Simulation summary

In2S3 [R-3m], -1.5% isotropic strain within the (0001) plane
functional: PBE+D3(BJ)
V/N: 21.7 A^3/atom
lab value: unstrained In2S3 (R-3c): volume 21.83 Å³/atom (diffraction)

pyrochlore La2Hf2O7 [Fd-3m]
functional: PBEsol
remark: doubtful
effective mass of electrons: 0.77 m_e

Sn2PbP2 [P-4m2]
functional: vdW-DF-cx
calculated band gap: 0.00 eV

PtCd3Se3Te [P4/mmm]
functional: PBEsol
remark: doubtful
mean density of states in a window of roughly ±0.2 eV centred on E_F: 0.283 states/eV per atom

IrPtGeSi [Pm]
functional: PET-OMAD-S (machine-learned potential)
bulk modulus K: 188 GPa

SnGeSi2O8 [P3]
functional: MACE-MPA-0 (machine-learned potential)
V/N: 18.8 A^3/atom

AlMoN2 [P63/mmc]
functional: PBEsol
calculated band gap: 0.00 eV

Hf4WC5 [R-3m]
functional: PBEsol+SOC
calculated band gap: 0.00 eV

ScNbP2 [Pmc2_1]
functional: MACE-MPA-0 (machine-learned potential)
V/N: 15.8 A^3/atom

Sn4Ge2HfSiO16 [Fmmm], +3.6% [001]/[010] shear strain
functional: r²SCAN
mean distance to the closest neighbouring atom: 1.929 Å
minimum distance from Ge to its nearest neighbors: 1.886 Å
longest center-to-vertex distance in the Ge coordination polyhedron: 2.018 Å

InSbS3, sheet, on the lattice of BiSbS3
functional: PBE
calculated band gap: 0.85 eV

ordered Zn0.75Hg0.25S [P3m1]
functional: HSE06@PBE
calculated band gap: 1.85 eV

CaPbSn2O6 [P4/mmm]
functional: MACE-MPA-0 (machine-learned potential)
lowest optical-branch frequency at the BZ center (negative for an imaginary mode): -128.5 1/cm

In2GaAl3N6 [P3m1], at 5 GPa
functional: PBE
unit-cell edge length a: 3.247 Å
cell length c: 16.01 Å
density ρ: 5.274 g/cm3
mean distance to the closest neighbouring atom: 1.931 Å
minimum distance from Ga to its nearest neighbors: 1.927 Å
longest center-to-vertex distance in the Ga coordination polyhedron: 1.978 Å

In2PSb [P3m1]
functional: MACE-MPA-0 (machine-learned potential)
bulk modulus K: 50 GPa

MoVTe2Se2 [P3m1]
functional: rev-vdW-DF2
mean density of states in a window of roughly ±0.2 eV centred on E_F: 0.296 states/eV per atom
near-E_F spin polarization: -35.85 %
highest spin magnetic moment among all atomic sites: 0.779 μ_B

TaSi3C4 [P3m1]
functional: SevenNet-0 (machine-learned potential)
lowest optical-branch frequency at the BZ center (negative for an imaginary mode): 94.07 1/cm

SrCaSn2O6 [P4/mmm]
functional: vdW-DF-cx
V/N: 13.6 A^3/atom

KCuNbN2 [P-4m2], +1.6% isotropic strain within the (100) plane
functional: LDA
mean density of states in a window of roughly ±0.2 eV centred on E_F: 0.509 states/eV per atom

Zn2SeTe [P3m1], +3% shear strain between [11-20] and [1-100]
functional: PBE
lowest optical-branch frequency at the BZ center (negative for an imaginary mode): 43.51 1/cm

RbLaZr2O6 [Amm2]
functional: PBE
density ρ: 5.688 g/cm3
mean distance to the closest neighbouring atom: 2.204 Å
unit-cell edge length a: 8.388 Å
cell parameter along the b axis: 5.887 Å
cell length c: 5.945 Å
⟨d⟩ from the Rb site to its 20 NNs: 3.303 Å

AgYS2 [R-3m], on the lattice of NaYS2
functional: PBE
C11: 99.10 GPa
C12: 39.57 GPa
C13: 26.14 GPa
C33: 55.64 GPa
C44: -15.91 GPa

ordered Cd3As1.5Sb0.5 [R-3m]
functional: LDA
mean density of states in a window of roughly ±0.2 eV centred on E_F: 0.311 states/eV per atom

MoSeTe [P63mc], +0.5% biaxial strain in the (0001) plane
functional: r²SCAN
calculated band gap: 0.64 eV

wurtzite GaP [P6_3mc], under uniaxial strain of +1.5% in the [1-100] direction
functional: PBEsol
V/N: 20.2 A^3/atom
lab value: unstrained GaP (F-43m): volume 20.24 Å³/atom (diffraction)

Co2ZrSi2 [I4/mmm], +1.5% isotropic strain within the (001) plane
functional: PBEsol
total density of states (TDOS) at E_F: 0.619 states/eV per atom
E(ε) − E(0): 6.631 meV atom⁻¹
average in-plane stress (tensile positive): 4.902 GPa

MnFe2CoNi8 [P4/mmm]
functional: PET-OMat-S (machine-learned potential)
V/N: 11.1 A^3/atom

TaZn2 [Fd-3m], under uniaxial strain of -1% in the [111] direction
functional: PBE
V/N: 14.8 A^3/atom

ordered Sn0.1875Si0.3125Ge0.5 [Cm], Cm-type order, 46% pairs of dissimilar atoms
functional: GFN1-xTB (tight binding)
V/N: 24.7 A^3/atom

Ti3NbB4 [Pm]
functional: MACE-MPA-0 (machine-learned potential)
lowest optical-branch frequency at the BZ center (negative for an imaginary mode): 200.9 1/cm

CoAg2Cu [Ama2], under uniaxial strain of +1% in the [010] direction
functional: EAM (force field)
E(ε) − E(0): 0.476 meV atom⁻¹
uniaxial stress (tension positive): 1.039 GPa

Hf2S2SeTe [P3m1], +1.2% isotropic strain within the (0001) plane
functional: PBE+D3(BJ)
V/N: 24.3 A^3/atom